Simulation summary

crystal	space group	system	observed	theory	remark	work function [eV]
ScAg	-	(110)-cut slab, t ≈ 10 Å, outermost Sc atoms replaced with Mg	-	PBEsol	-	3.86
Zr3SnS8	P-3m1, #164	2D sheet, 1 layer thick	-	WC	doubtful	6.50
PdSi	P4/nmm, #129	(101) facet, t_film = 11.3 Å	-	LDA	-	4.93
Ni	Fm-3m	(110) surface, 9.9 Å film	work function 5.04 eV (fcc, single crystal, (110) face, photoemission)	PBE	-	4.46
ReSTe	P63mc	sheet, 1 layer	-	PBE+D3(BJ)	doubtful	3.77
CoWP	Pnma, #62	(010) facet, t_film = 3.8 Å	-	PBEsol	-	4.63
fluorite-type CoSi2	-	(110) facet, t_film = 5.6 Å	CoSi2 (Fm-3m): work function 4.77 eV (photoemission in ultrahigh vacuum)	PW91	-	4.88
CoFe	R-3m, #166	(10-10) facet, t_film = 5.0 Å	-	PBEsol	-	4.61
FeB-type YNi	Pnma, #62	(010) facet, t_film = 4.1 Å	-	revPBE	doubtful	3.02
W2Ta	P-3m1	(10-10) surface, 3.9 Å film	-	PBE	-	4.33
Li4Mg	C2/m, #12	(100) facet, t_film = 13.7 Å	-	PBE	-	3.10
Ir2Cu	I4/mcm	(101) surface, 7.1 Å film	-	PBEsol	-	4.80
TaMo4	-	(0001)-cut slab, approx. thickness: 14 Å, orientation: {111} (parent cubic basis), substitution: W for outermost Mo	-	PBE	-	4.11
B2 FeAl	-	(110) facet, t_film = 10.2 Å	-	LDA	-	4.80
InGaNSb	P3m1, #156	(11-20) facet, t_film = 5.8 Å	-	PBE+D4	-	4.58
CaAl2Si2	P-3m1	(11-20) surface, 6.2 Å film	-	PBE	-	4.17
InTe	P63/mmc, #194	(10-10) facet, t_film = 15.0 Å	-	PBE	-	4.60
ZrTe2	P-3m1, #164	2D sheet, N = 4 layers	-	r²SCAN	-	5.00
Ru2Si	Pnma, #62	(001) facet, t_film = 14.8 Å	-	PBE	-	4.48
VTaC2	P4/mmm, #123	(110) facet, t_film = 8.6 Å	-	r²SCAN+SOC	-	3.78
HfSnS2Se2	Pm, #6	2D sheet, N = 2 layers	-	PBE+D3(BJ)	doubtful	6.00
LaPd2Ge2	I4/mmm	(100) surface, 4.4 Å film	-	PBEsol+SOC	-	4.08
FeCo3	P4/mmm, #123	(110) facet, t_film = 3.5 Å	-	PBE	-	4.56
Sc2BC2	-	(110)-cut slab, t ≈ 9 Å, outermost Sc atoms replaced with Be	-	PBE	-	5.50